Computed values

MoFeCuZn [P4mm]
functional: PET-OMat-S (machine-learned potential)
bulk modulus K: 156 GPa

monoclinic Sn<sub>3</sub>GeSi<sub>2</sub>N<sub>8</sub> [Pm, No. 6], -1.5% uniaxial strain along [010]
functional: GGA-PBE
m<sub>e</sub>*: 0.24 m0

orthorhombic IrAuAg<sub>2</sub> [Pmm2, No. 25]
functional: PET-OMat-S (machine-learned potential)
remark: without LO-TO splitting
ω<sub>max</sub>(Γ): 180 cm-1

monoclinic TaNb<sub>3</sub>V<sub>2</sub>C<sub>3</sub> [Cm, No. 8]
functional: GGA-PBEsol
lattice parameter a: 10.72 angstrom
unit-cell parameter b: 3.062 angstrom
unit cell dimension c: 7.240 angstrom
volumetric mass density: 8.648 g/cm³
average nearest-neighbor distance ⟨d<sub>NN</sub>⟩: 2.084 angstrom
interaxial angle β in the conventional cell: 105.0 °

trigonal Ga<sub>2</sub>AlN<sub>3</sub> [P3m1, No. 156], at 8 GPa
functional: HSE06@PBE
calculated electronic band gap: 3.99 eV
experiment: Ga2AlN3 (alloy, P63mc): band gap 4.09 eV (film, photoluminescence peak)

Si5Ge3 [P-43m], -2% biaxial strain in the (110) plane
functional: B3LYP
calculated electronic band gap: 1.37 eV

cubic TiGe [F-43m, No. 216]
functional: LDA (VWN)+SOC
calculated electronic band gap: 0.16 eV

monoclinic Cs<sub>3</sub>La<sub>3</sub>Si<sub>2</sub>Cl<sub>4</sub> [Cc, No. 9]
functional: GGA-PBE
lowest optical-branch frequency at the BZ center (negative for an imaginary mode): 23.41 cm-1

tetragonal TaNbS<sub>2</sub>F<sub>4</sub> [P4/mmm, No. 123], -2% uniaxial strain along [100]
functional: GGA-PBEsol
mean density of states in a window of roughly ±0.2 eV centred on E<sub>F</sub>: 0.416 states/eV per atom
E<sub>strain</sub>: 7.260 meV atom⁻¹
longitudinal stress in uniaxial tension (+) or compression (−): -5.971 GPa

tetragonal W<sub>2</sub>MoGe<sub>3</sub>Si<sub>3</sub> [I4mm, No. 107], -2% biaxial strain in the (001) plane
functional: PET-MAD-S 1.6 (machine-learned potential)
mean atomic volume: 13.7 Å³/atom

Fe6AlPN2 [I-42m]
functional: PET-OMat-S (machine-learned potential)
E<sub>f</sub>: -0.27 eV atom⁻¹

GaAlAsSb [P3m1]
functional: GGA-PBEsol
lowest optical-branch frequency at the BZ center (negative for an imaginary mode): 47.40 cm-1

rhombohedral InGaAsSb [R3m, No. 160], +3% biaxial strain in the (0001) plane
functional: DFT-LDA
mean atomic volume: 29.0 Å³/atom

cubic sodium phosphide (Na<sub>3</sub>P) [Fm-3m, No. 225]
functional: HSE03
calculated smallest direct gap: 1.182 eV

BiSb7Te12 [R3m], +1% biaxial strain in the (0001) plane
functional: r2SCAN+rVV10
remark: doubtful: so small a gap may close between the k-points
calculated electronic band gap: 0.03 eV

tetragonal KLaSn<sub>2</sub>O<sub>6</sub> [P4/mmm, No. 123]
functional: HSE
calculated electronic band gap: 2.70 eV

monoclinic Na<sub>2</sub>H<sub>2</sub>SbI [Pm, No. 6]
functional: GGA-PBEsol
E<sub>f</sub>: -0.54 eV atom⁻¹

olivine-type LiCdPO<sub>4</sub>, -2.25% uniaxial strain along [100]
functional: GGA-PBEsol
lattice parameter a: 10.52 angstrom
unit-cell parameter b: 6.342 angstrom
unit cell dimension c: 4.817 angstrom
volumetric mass density: 4.429 g/cm³
average nearest-neighbor distance ⟨d<sub>NN</sub>⟩: 1.725 angstrom
shortest bond length from O to its first coordination sphere: 1.534 angstrom

FePt [Pm-3m]
functional: DFT-LDA
remark: not the ground state
mean density of states in a window of roughly ±0.2 eV centred on E<sub>F</sub>: 1.484 states/eV per atom
average electron speed at the Fermi level: 2.982 10⁵ m/s
spin polarisation of the electronic states near the Fermi level: -79.70 %
highest spin magnetic moment among all atomic sites: 2.788 μB
experiment: FePt (CuAuI type, P4/mmm): ordered moment 2.8 μB (for Fe, 300 K, atomically ordered)

rhombohedral Cs<sub>2</sub>Tl<sub>2</sub>I<sub>3</sub>Cl<sub>3</sub> [R3m, No. 160], +1% biaxial strain in the (0001) plane, other dimensions held
functional: HSE06@PBE
calculated smallest direct gap: 1.713 eV

SiO2 [P6422], +4.5% uniaxial strain along [1-100], other dimensions held
functional: GLLB-SC
remark: doubtful
hole effective mass (harmonic mean over directions): 2.930 m0

trigonal Co<sub>3</sub>Ni<sub>4</sub>Ge<sub>4</sub> [P3m1, No. 156]
functional: AM05
calculated electronic band gap: 0.00 eV

tetragonal zirconium oxide, at 3 GPa
functional: GGA-PBEsol
mean atomic volume: 10.9 Å³/atom
experiment: ZrO2 (P42/nmc) at ambient pressure: volume 11.13 Å³/atom (diffraction)

orthorhombic NbWO<sub>4</sub> [Cmmm, No. 65], +1.6% uniaxial strain along [010], other dimensions held
functional: GGA-PBE
mean density of states in a window of roughly ±0.2 eV centred on E<sub>F</sub>: 0.481 states/eV per atom